When ordered Ge0.75Si0.25O2 [C2/m] (under uniaxial strain of -2.4% in the [100] direction) is calculated with PBEsol, the calculated band gap is 2.42 eV.
We ran PBEsol on ordered Ge1.5Si1.5N4 [P-6] ((0001) biaxial strain, ε∥ = -3%, ε⊥ = 0) (remark: doubtful) and found that its smallest first-neighbour distance of germanium is 1.795 Å and its maximum first-shell bond length around germanium is 1.825 Å.
We ran MACE-MPA-0 (machine-learned potential) on a freestanding sheet of HAlO2 (uniaxial ΔL/L0 = +2.4% along the in-plane direction orthogonal to a shortest lattice vector) and found that its energy relative to the unstrained structure is 3.154 meV per atom and its uniaxial stress (tension positive) is 3.049 N/m.
We ran PBE on orthorhombic tridymite (SiO2) [C222_1] (under uniaxial strain of +1.6% in the [100] direction) and found that its mean atomic volume is 16.0 Å^3/atom. As measured, unstrained SiO2 (C2221) has a volume of 15.08 Å³/atom (diffraction).
We ran PBEsol on FeCoNi2 [Pmma] and found that its calculated density is 9.120 g/cm^3, its average nearest-neighbor distance is 2.454 Å, its unit-cell edge length a is 4.918 Å, its length of lattice vector b is 3.483 Å, its lattice parameter c is 4.936 Å and its avg. NN distance at the Co site (12 neighbors) is 2.461 Å.
We ran PBEsol on BaSrTi2O6 [P4mm] (ε = +1.6% along [110], all other strain components zero) and found that its average nearest-neighbor distance is 2.092 Å and its smallest first-neighbour distance of strontium is 2.708 Å.
When Pt3Cu [Pmmm] (under uniaxial strain of -2.4% in the [001] direction) is calculated with PBE (remark: doubtful), the avg. transverse strain εT is 0.861 %.
When 4H-SnS2 [P6_3mc] is calculated with r2SCAN+rVV10, the mean atomic volume is 23.0 Å^3/atom.
We ran PET-OMAD-S (machine-learned potential) on Nb2SiN [P4/mmm] and found that its polycrystalline shear modulus in the Voigt-Reuss-Hill approximation is 82.41 GPa, its Hill-averaged Young's modulus is 217.2 GPa, its second-order elastic constant C11 is 309.4 GPa, its second-order elastic constant C12 is 206.9 GPa, its second-order elastic constant C13 is 90.60 GPa and its second-order elastic constant C33 is 394.0 GPa.
We ran SevenNet-l3i5 (machine-learned potential) on Sr2TiMnO6 [P4/mmm] (+1.6% biaxial strain in the (001) plane) (remark: not the ground state) and found that its mean atomic volume is 12.2 Å^3/atom.
When ordered Sn0.5Ge0.5 [P6_3/mmc] is calculated with WC, the ΔEf is 0.14 eV/atom.
When B4N3P [Pmm2] is calculated with PBE+D3(BJ), the average electron effective mass is 0.59 mₑ.